Calculated properties

magnesium tantalum nitride (Mg2TaN3) in #36 by r2SCAN → density 5.70 g/cm³, cohesive energy 5.56 eV/atom
yttrium gold germanide (YAuGe) in #186 by r2SCAN → shear modulus 49 GPa, Young's modulus 127 GPa
Ag4NiFe3O8 in C2/m by r2SCAN → density 6.73 g/cm³, energy above competing phases 9 meV/atom, cohesive energy 4.33 eV/atom, states at Fermi level 0.12 per eV per atom
SrPbI in P4/nmm by r2SCAN → bulk modulus 28 GPa
CeTc2P2 in I4/mmm by PBE → magnetic moment 0.00 μB/atom
TlSbO2 in #15 by DD-r2SCANH with spin-orbit coupling → excess of the least direct gap over the band gap by DD-r2SCANH 1.13 eV
rubidium molybdenum arsenide (RbMo3As3) in #176 by r2SCAN → formation energy -0.26 eV/atom
RbBiClF6 in #8 by HSE06 → calculated band gap 2.92 eV
Cu2AsP3 in P-1 by r2SCAN → formation energy -0.12 eV/atom
rock-salt BaO in Fm-3m by HSE06 → calculated least direct gap 3.27 eV [observed: smallest direct gap 3.98 eV (NaCl type, single crystal, 2 K, direct gap at X point)]
MnFe2O2F4 in #136 by r2SCAN+U+rVV10 → largest altermagnetic splitting 0.48 eV, mean altermagnetic splitting 0.182 eV, lead of the best altermagnetic order over the best other 18.2 meV per magnetic atom
KNaCuAu3 in R3m by r2SCAN → bulk modulus 70 GPa
hafnium osmium telluride (Hf2OsTe2) in #166 by r2SCAN → volume 26.3 Å³/atom
calcium nickel boride (CaNi4B) in #191 by r2SCAN → volume 12.2 Å³/atom [observed: volume 12.68 Å³/atom (diffraction)]
intermetallic Y2Co12Ni5 in #12 by r2SCAN → volume 12.5 Å³/atom
rhombohedral cobalt hexafluorozirconate by r2SCAN+U → density 3.63 g/cm³, energy above competing phases 21 meV/atom